Formula  Space group  System  experimental value  Method  Cell volume per atom [Å3/atom]
Al  Fm-3m  at 5 GPa  Al (Fm-3m) at ambient pressure: volume 16.60 Å³/atom (diffraction)  PET-OMAD-S (machine-learned potential)  15.3
LaSc3As4  Pm-3m  -  -  PBEsol  22.3
O3-NaRhO2  -  -  volume 10.75 Å³/atom (diffraction)  PBE  11.3
SrFI  P4/nmm  -  -  PET-OMAD-S (machine-learned potential)  26.3
intermetallic Hf2Al  I4/mcm  -  -  r2SCAN  20.2
intermetallic Pd2In3  P-3m1  -  -  PET-OMAD-S (machine-learned potential)  19.6
cubic zirconium carbide  -  -  volume 12.98 Å³/atom (298 K, diffraction)  PBE  13.0
intermetallic PtCu  P-6m2  -  -  EAM (force field)  12.7
rock-salt scandium monosulfide  Fm-3m  at 8 GPa  ScS (Fm-3m) at ambient pressure: volume 17.23 Å³/atom (diffraction)  MACE-MPA-0 (machine-learned potential)  16.5
Ti2CSn MAX phase  P63/mmc  -  -  PBE  15.0
lanthanum nickel silicide LaNi2Si2  I4/mmm  -  -  PBEsol  15.9
CoAgAl2  Fm-3m  -  -  r2SCAN  13.6